First-principles data

When CrN in P-6m2 is calculated with MACE-MPA-0 (machine-learned potential) (remark: without LO-TO splitting), the highest optical phonon frequency at Γ is 406 1/cm. In experiments on CrN (Fm-3m), the highest zone-centre phonon is 403 cm⁻¹ (film, 300 K, far-infrared ellipsometry).